Calculated properties

formula  symmetry  case  theory  remark  result  experiment
Cs2ThBr5I  I4mm  Ba substituting for Cs, 1 in 8  hybrid DFT (HSE06)  -  calculated width of the largest electronic gap close to EF 4.078 eV; calculated E_LUMO − E_HOMO 0.537 eV; M_tot per cell 1 μ_B; largest atomic spin magnetic moment 0.171 μ_B  -
BeP₂  C2/c, no. 15  Co(P) (site 1 of 5), on 1 of 48 sublattice sites  TASK  -  calculated width of the largest electronic gap close to EF 0.986 eV; calculated E_LUMO − E_HOMO 0.986 eV  -
SrSc2O4  Cmcm  La substituting for Sr, 1 in 6  hybrid DFT (HSE06)  -  calculated width of the largest electronic gap close to EF 4.173 eV; calculated E_LUMO − E_HOMO 0.000 eV  -
rhombohedral Bi₂Te₃  R3̄m, no. 166  Na(Bi), on 1 of 14 sublattice sites  DFT (LDA)  -  calculated width of the largest electronic gap close to EF 0.581 eV; calculated E_LUMO − E_HOMO 0.000 eV  undoped Bi2Te3 (tellurobismuthite, R-3m): band gap 0.15 eV
KSO4  P-1  -  DD-r²SCANH  -  calculated width of the largest electronic gap close to EF 9.709 eV; calculated E_LUMO − E_HOMO 9.709 eV  -
Zn₇S₆Te  R3m, no. 160  Te(Zn)⁰ (site 7 of 7), simulation box of 42 atoms  r²SCAN0  -  calculated width of the largest electronic gap close to EF 1.854 eV; calculated E_LUMO − E_HOMO 1.854 eV  -
HfTiPt2Se8  -  Ga substituting for Pt (site 1 of 2) in a sheet, 1 in 4  hybrid DFT (HSE06)  -  calculated width of the largest electronic gap close to EF 1.140 eV; calculated E_LUMO − E_HOMO 0.000 eV  -
anti-K2NiF4-type K₄OBr₂  -  Kᵢ⁰, simulation box of 35 atoms  DFT (r2SCAN)  -  calculated width of the largest electronic gap close to EF 1.268 eV; calculated E_LUMO − E_HOMO 0.000 eV  -
Cs₂AuH₅  I4mm, no. 107  Rb(Cs), on 1 of 8 sublattice sites  r²SCANh  doubtful  calculated width of the largest electronic gap close to EF 2.206 eV  -
cubic RbCdF₃  Pm3̄m, no. 221  -  hybrid DFT (HSE06)  -  calculated width of the largest electronic gap close to EF 5.206 eV; calculated E_LUMO − E_HOMO 5.206 eV  -
Sn3Ge3Se5Te  P3m1  Pb substituting for Sn (site 2 of 3), 1 in 9  r²SCAN+rVV10  -  calculated width of the largest electronic gap close to EF 0.241 eV; calculated E_LUMO − E_HOMO 0.241 eV  -
In2Ga3As3Sb2  Cm  neutral In-on-Ga antisite (next to 3 As and 1 Sb), 30-atom cell  r²SCANh+SOC  -  calculated width of the largest electronic gap close to EF 0.306 eV; calculated E_LUMO − E_HOMO 0.306 eV  -
PtS  P4₂/m, no. 84  Ni(Pt) (site 3 of 3), on 1 of 16 sublattice sites  MN12-SX  -  calculated width of the largest electronic gap close to EF 1.396 eV; calculated E_LUMO − E_HOMO 1.396 eV  undoped PtS (P42/mmc): optical gap 0.8 eV (298 K)
thortveitite-type Y₂Si₂O₇  -  Sn(Y), on 1 of 6 sublattice sites  DFT (r2SCAN)  -  calculated width of the largest electronic gap close to EF 2.536 eV; calculated E_LUMO − E_HOMO 0.654 eV  -
KCuC₂  P4₂/mmc, no. 131  -  RS-DDH  -  calculated width of the largest electronic gap close to EF 3.852 eV; calculated E_LUMO − E_HOMO 3.852 eV  -
Cs₂PdH₂  I4/mmm, no. 139  -  DFT (r2SCAN)  -  calculated width of the largest electronic gap close to EF 1.604 eV; calculated E_LUMO − E_HOMO 1.604 eV  -
InGa₃Al₂N₆  C2, no. 5  -  DSH  -  calculated width of the largest electronic gap close to EF 3.573 eV; calculated E_LUMO − E_HOMO 3.573 eV  -
Zn₃S₂Se  Pm, no. 6  Cd(Zn) (site 4 of 6), on 1 of 12 sublattice sites  HISS  -  calculated width of the largest electronic gap close to EF 3.237 eV; calculated E_LUMO − E_HOMO 3.237 eV  -
hexagonal Tl3BO3 (thallium(I) orthoborate)  P6_3/m  zinc atom occupying a boron lattice site, 1 in 4  mBEEF  doubtful: the moment doesn't fit the electron count, so bands are partly filled on this k-mesh  calculated width of the largest electronic gap close to EF 1.086 eV; calculated E_LUMO − E_HOMO 0.000 eV  -
NiC2O4  P21/c  -  DFT (r2SCAN)  not the ground state  calculated width of the largest electronic gap close to EF 2.166 eV; calculated E_LUMO − E_HOMO 2.166 eV  -
α-GeTe  -  substitutional vanadium on the germanium site, on 1 of 16 sublattice sites  hybrid DFT (HSE06)  -  calculated width of the largest electronic gap close to EF 0.858 eV; calculated E_LUMO − E_HOMO 0.858 eV; M_tot per cell 3 μ_B; largest atomic spin magnetic moment 2.789 μ_B  undoped GeTe (R3m): optical gap 0.8 eV (crystalline, approximate absorption edge, probably Burstein-shifted above the true gap)
CaMnP2O7  P-1  Cl substituting for O (site 7 of 7), 1 in 28  DFT (LDA)  -  calculated width of the largest electronic gap close to EF 1.176 eV; calculated E_LUMO − E_HOMO 0.597 eV  -
MgCdZn4Te6  Pmm2  neutral Te interstitial, 24-atom cell  CAM-B3LYP  -  calculated width of the largest electronic gap close to EF 4.565 eV; calculated E_LUMO − E_HOMO 4.565 eV  -
Y₃ScO₆  R3̄, no. 148  -  DD-r²SCANH  -  calculated width of the largest electronic gap close to EF 7.357 eV; calculated E_LUMO − E_HOMO 7.357 eV  -
Na2MnGeO4  Pc  -  hybrid DFT (HSE06)  -  calculated width of the largest electronic gap close to EF 2.943 eV; calculated E_LUMO − E_HOMO 2.943 eV; largest atomic spin magnetic moment 4.239 μ_B  -
La₂ZnTiO₆  P2₁/c, no. 14  S(O) (site 3 of 3), on 1 of 24 sublattice sites  DFT (LDA)  -  calculated width of the largest electronic gap close to EF 2.662 eV; calculated E_LUMO − E_HOMO 2.662 eV  undoped La2ZnTiO6 (P21/c): band gap 3.9 eV (powder, diffuse reflectance)
Al₂SSe₂  Imm2, no. 44  -  CAM-B3LYP  -  calculated width of the largest electronic gap close to EF 6.211 eV; calculated E_LUMO − E_HOMO 6.211 eV  -
BaPbTi₂O₆  Amm2, no. 38  V(Ti)⁰, simulation box of 30 atoms  BEEF-vdW  -  calculated width of the largest electronic gap close to EF 1.059 eV; calculated E_LUMO − E_HOMO 0.471 eV  -
Rb₂PdN₂O₄Cl₂  Cmce, no. 64  S(O), on 1 of 16 sublattice sites  DFT-PBEsol  -  calculated width of the largest electronic gap close to EF 1.449 eV; calculated E_LUMO − E_HOMO 1.449 eV  -
ZnSnPSb  Cc, no. 9  S(P), on 1 of 8 sublattice sites  hybrid DFT (HSE06)  -  calculated width of the largest electronic gap close to EF 0.431 eV; calculated E_LUMO − E_HOMO 0.000 eV  -
Cu₁₅IrAl₁₆O₃₂  R3̄m, no. 166  -  hybrid DFT (HSE06)  -  calculated width of the largest electronic gap close to EF 1.893 eV; calculated E_LUMO − E_HOMO 0.735 eV; largest atomic spin magnetic moment 1.246 μ_B  -
CaThBr6  Pmma  -  HSE06+D3(BJ)  -  calculated width of the largest electronic gap close to EF 3.249 eV; calculated E_LUMO − E_HOMO 3.249 eV  -